Computed values

tetragonal AlBAs2 (P-4m2), +1.6% uniaxial strain along [001] by TPSSh → theoretical lowest direct band-gap energy E_dir 1.411 eV
CaAg2InS4 (I-42m) by PET-MAD-S 1.6 (machine-learned potential) (remark: without LO-TO splitting) → ω_max(Γ) 317 1/cm
Sr2Mg3O5 (Immm), -0.8% uniaxial strain along [001] by HSE → theoretical E_gap 3.3 eV
cubic thallous chloroplatinate (Fm-3m) by r²SCAN → mean atomic volume 26 Å³ per atom; vs experimental value: volume = 25.79 Å³/atom (diffraction)
tetragonal CaSnS2 (P4/mmm), -3% biaxial strain in the (001) plane by GGA-PBEsol → mean atomic volume 22 Å³ per atom
CsTl2TaO4 (Cm) by LDA → m_h* (harmonic average over directions) 1.725 m₀
rhombohedral Hg2Zn3Se4Te (R3m) by GGA-PBEsol → mean atomic volume 26 Å³ per atom
triclinic Ga3SeS2 (P-1) by HSE06+D3(BJ) → theoretical E_gap 2.1 eV
half-Heusler ScRhTe by PBEsol+DMFT → highest long-lived on-site d-electron moment in the paramagnetic (PM) phase 0.021 μ_B, largest instantaneous d-electron local moment 1.103 μ_B
monoclinic Ti4CN2O (P2/m) by TM → density of states within about 0.2 eV of the Fermi energy 0.375 states/eV per atom
tetragonal SrAgSCl (P4/nmm), +2.4% uniaxial strain along [001], other dimensions held by GGA-PBEsol (remark: doubtful) → ε(0) 41
rhombohedral Pb4HgSTe4 (R3m) by GGA-PBEsol → m_h* (harmonic average over directions) 0.228 m₀
hexagonal iron monosulfide (P63/mmc) by BLYP (remark: without LO-TO splitting) → ω_max(Γ) 328 1/cm
La2S3 (R-3) by HSE → theoretical E_gap 3.6 eV; vs experimental value: La2S3 (phase not stated): band gap = 2.77 eV
tetragonal HfGeS (P4/nmm) by GGA-PBEsol → mean atomic volume 17 Å³ per atom; vs experimental value: volume = 17.25 Å³/atom (diffraction)
cubic Zr2VMo (Fm-3m) by MACE-MPA-0 (machine-learned potential) (remark: not the ground state; without LO-TO splitting) → ω_max(Γ) 158 1/cm
orthorhombic Be2Zn2STe3 (Pmm2) by GGA-PBEsol (remark: without LO-TO splitting) → ω_max(Γ) 515 1/cm
orthorhombic Ti2NbCoIr2Al6 (Amm2) by HSE → density of states within about 0.4 eV of the Fermi energy 0.363 states/eV per atom, enthalpy of mixing ΔH_mix from the Cmmm end members Ti3CoIr2Al6 and Nb3CoIr2Al6 -12.58 meV per atom
cubic digold sulfide (Pn-3m), at 2 GPa by PET-OMAD-S+D3(BJ) (machine-learned potential) → mean atomic volume 23 Å³ per atom; vs experimental value: Au2S (Pn-3m) at ambient pressure: volume = 21.09 Å³/atom (diffraction)
trigonal CdZn3S3Se (P3m1) by HLE16 → m_h* (harmonic average over directions) 0.601 m₀
tetragonal SrZrAu2 (P4/mmm) by r²SCAN → density ρ 10.11 g cm⁻³, avg. NN distance r_NN 3.027 angstrom, unit-cell parameter a 3.550 angstrom, lattice parameter c 7.465 angstrom, ⟨d⟩ from the Au site to its 5 NNs 2.917 angstrom
orthorhombic InGa3P4 (Pmm2) by GGA-PBEsol → lowest zone-centre optic mode frequency (negative when imaginary) 69.95 1/cm, mean phonon thermal conductivity κ_ph at a temperature of 300 K 44.35 W/m-K, isotropic average of the lattice thermal conductivity tensor at room temperature in the absence of isotopic disorder 46.26 W/m-K
trigonal ScCu3In2O6 (P-3m1) by r²SCAN → unit-cell parameter a 3.275 angstrom, lattice parameter c 17.23 angstrom, density ρ 5.820 g cm⁻³, avg. NN distance r_NN 1.908 angstrom
orthorhombic InGa3AlSb5 (Imm2) by r²SCAN (remark: without LO-TO splitting) → ω_max(Γ) 328 1/cm
orthorhombic CrGa (Cmcm) by WC → total magnetic moment per atom 0.4 μ_B/atom
cubic Mn2IrIn (F-43m) by HSE (remark: not the ground state) → theoretical E_gap 0.0 eV
cubic lanthanum orthoniobate (F-43m) by DD-r²SCANH → theoretical E_gap 8.5 eV; vs experimental value: LaNbO4 (monoclinic fergusonite, C2/c): band gap = 4.35 eV (powder, UV-vis diffuse reflectance)
hexagonal Rb2AgAuTe2 (P-6m2) by PET-MAD-S 1.6+D3(BJ) (machine-learned potential) → formation enthalpy -0.8 eV/atom
rhombohedral RbLaIn2Cl6 (R3) by GGA-PBEsol → density ρ 3.154 g cm⁻³, avg. NN distance r_NN 2.877 angstrom, unit-cell parameter a 7.853 angstrom, lattice parameter c 19.72 angstrom, ⟨d⟩ from the La site to its 6 NNs 2.777 angstrom
tetragonal ZrNbIn (I4mm) by r²SCAN+SOC → mean atomic volume 21 Å³ per atom
hexagonal AuZn5 (P-62m), -1% biaxial strain in the (0001) plane by r²SCAN → lowest zone-centre optic mode frequency (negative when imaginary) 82.69 1/cm
ZnZrO3 (Pnma) by r²SCAN → m_h* (harmonic average over directions) 1.033 m₀